Simulation summary

| Crystal | Symmetry | System | Functional | Remark | Result | measured |
|---|---|---|---|---|---|---|
| TaPd6In | P4/mmm | - | SCAN | - | N(E) within ~0.2 eV of EF 0.129 states/eV per atom | - |
| Rh2Cu3 | R-3m, No. 166 | +1.5% biaxial strain in (0001), no Poisson relaxation | r²SCAN | - | N(E) within ~0.2 eV of EF 0.887 states/eV per atom; energy relative to the unstrained structure 8.392 meV atom⁻¹; mean in-plane stress σ∥ (positive = tensile) 6.670 GPa | - |
| Zr5Ru3 | P4/mmm, No. 123 | - | PBEsol | - | average volume per atom 18.0 Å3/atom | - |
| NaLiPd3O4 | Imm2, No. 44 | - | HSE06 | doubtful: the cell and its end members may not have kept one structure | ΔH_mix relative to Na2Pd3O4 (Immm) and Li2Pd3O4 (Immm) 5.223 meV atom⁻¹ | - |
| FrRb3I4 | Cmmm, No. 65 | - | PBEsol+SOC | - | calculated Eg (direct) 3.258 eV | - |
| MnCuFe2Pt2Ni6 | I4mm, No. 107 | - | PBEsol | - | ΔH_mix relative to MnFePtNi3 (P4mm) and CuFePtNi3 (P4mm) -26.03 meV atom⁻¹; VRH Poisson's ratio 0.311; polycrystalline longitudinal sound velocity 5.385 km s⁻¹; S-wave velocity of the polycrystalline material 2.818 km s⁻¹; Debye temperature from elastic wave velocities 413.6 K | - |
| ScAuSe2 | P-3m1, No. 164 | - | HSE06 | - | calculated density 7.687 g/cc; mean nearest-neighbor separation 2.758 Å; cell length a 3.934 Å; unit cell dimension c 6.447 Å; mean distance between the gold site and the 6 closest atoms 2.841 Å | - |
| BaCu2GeS4 | P3121 | at 1 GPa | PBEsol | - | average volume per atom 20.6 Å3/atom | BaCu2GeS4 (P31) at ambient pressure: volume = 21.65 Å³/atom (diffraction) |
| BaMgZnGa2 | I-4m2, No. 119 | uniaxial strain ∥ [110]: +2% | r²SCAN | - | cell length a 4.617 Å; unit cell dimension c 11.24 Å; calculated density 5.081 g/cc; mean nearest-neighbor separation 2.843 Å; shortest Ga–neighbor distance in the first coordination shell 2.612 Å; longest Ga–neighbour distance in the first coordination sphere 2.755 Å | - |
| Ag2ZnGeS3Se | Cm, No. 8 | - | PBEsol | - | formation energy -0.34 eV per atom | - |
| AgZr3 | I4/mmm, No. 139 | - | HSE06 | - | N(E) within ~0.2 eV of EF 0.974 states/eV per atom; mean Fermi velocity ⟨vF⟩ 3.269 10⁵ m/s | - |
| YSH | P63/mmc, No. 194 | +2% equibiaxial strain in (11-20) | SCAN+rVV10 | - | average volume per atom 15.5 Å3/atom | - |
| chalcopyrite ZnGeP2 | - | +1% equibiaxial strain in (110) | r²SCAN | - | frequency of the lowest Γ-point optical mode (negative values denote imaginary frequencies) 102.1 cm^-1; direction-averaged optical dielectric constant 10.67; polarization-averaged long-wavelength refractive index 3.266 | unstrained ZnGeP2 (chalcopyrite, I-42d): electronic permittivity = 10.07, refractive index = 3.09 |
| LaNi2Ag3 | P6/mmm | - | r²SCAN+rVV10 | - | N(E) within ~0.2 eV of EF 0.364 states/eV per atom | - |
| SnSe | P3m1, No. 156 | +2.4% equibiaxial strain in (0001) | HSE06 | - | calculated Eg (direct) 1.105 eV | unstrained SnSe (orthorhombic (GeS-type, Pnma)): smallest direct gap = 1.07 eV (single crystal, 20 K, photoreflectance) |
| Na3SH | Pm-3m, No. 221 | - | PBEsol | doubtful; without LO-TO splitting | highest phonon wavenumber at q = 0 (without LO–TO splitting) 939 cm^-1 | - |